Computed values

MACE-MPA-0 (machine-learned potential) predicts that Al8 Co4 Hf1 (I4/mmm) (remark: without LO-TO splitting) has a highest-frequency Γ mode without LO–TO splitting of 412 1/cm.

MACE-MPA-0 (machine-learned potential) gives Al2 Ga4 N3 P3 (Cm) (remark: without LO-TO splitting) a highest-frequency Γ mode without LO–TO splitting of 583 1/cm.

PET-OMat-S (machine-learned potential) predicts that cubic SrTiO3 (Pm-3m) (under uniaxial strain of +2% in the [001] direction) (remark: without LO-TO splitting) has a highest-frequency Γ mode without LO–TO splitting of 510 1/cm. Measurements on unstrained SrTiO3 (cubic perovskite, Pm-3m) find a highest zone-centre phonon of 546 cm⁻¹ (earlier experimental reports).

DFT-PBE gives WMoO6 (P4mm) (remark: without LO-TO splitting) a highest-frequency Γ mode without LO–TO splitting of 986 1/cm.

GFN1-xTB (tight binding) gives ordered InP0.8As0.2 (I-4) (remark: without LO-TO splitting) a highest-frequency Γ mode without LO–TO splitting of 348 1/cm.

GFN1-xTB (tight binding) predicts that In3P2As (P3m1) (remark: without LO-TO splitting) has a highest-frequency Γ mode without LO–TO splitting of 337 1/cm.

DFT-PBEsol gives Zn2SeTe (P3m1) (-1% biaxial strain in the (11-20) plane) (remark: without LO-TO splitting) a highest-frequency Γ mode without LO–TO splitting of 220 1/cm.

PET-OMat-S (machine-learned potential) gives B1 Cr1 Fe1 Sb1 (Pmn21) (remark: without LO-TO splitting) a highest-frequency Γ mode without LO–TO splitting of 614 1/cm.